Calculated properties

Experimentally, PbI2 (P-3m1) has a band gap of 2.55 eV (a direct gap, at about 4 K, from the exciton series). According to r2SCAN+rVV10, PbI2 (I41/amd) has a calculated smallest direct gap of 2.15 eV.
At the DFT-HSE06 level, hexagonal ordered Rb0.5K0.5Se (P-62m, #189) shows a calculated smallest direct gap of 2.19 eV.
According to DFT-r2SCAN, K2ZrMoO6 (Fm-3m) has a calculated smallest direct gap of 1.75 eV.
According to DFT-r2SCAN, Cs8Hf4SbF21 (P3m1) has a calculated smallest direct gap of 2.07 eV.
According to DFT-HSE06, MgCd2MoO6 (R3) has a calculated smallest direct gap of 3.39 eV.
At the DFT-HSE06 level, monoclinic RbBrClF (P2_1/m, #11) shows a calculated smallest direct gap of 4.16 eV.
According to DFT-r2SCAN, monoclinic K3Bi2(PO4)3 (C2/c, #15) has a calculated smallest direct gap of 4.51 eV.
According to r2SCAN+rVV10, ZrTi2S6 (C2/m) (no spin) has a calculated smallest direct gap of 0.69 eV.
According to DFT-r2SCAN, CsWO3F (Cmc21) has a calculated smallest direct gap of 3.38 eV.
According to vdW-DF-cx, monoclinic NbOBrCl (C2, #5) has a calculated smallest direct gap of 0.86 eV.
According to DFT-r2SCAN, orthorhombic NaLiBeF4 (Pnma, #62) has a calculated smallest direct gap of 8.56 eV.
According to DFT-r2SCAN, RbNa3Mg4F12 (Im-3) has a calculated smallest direct gap of 8.01 eV.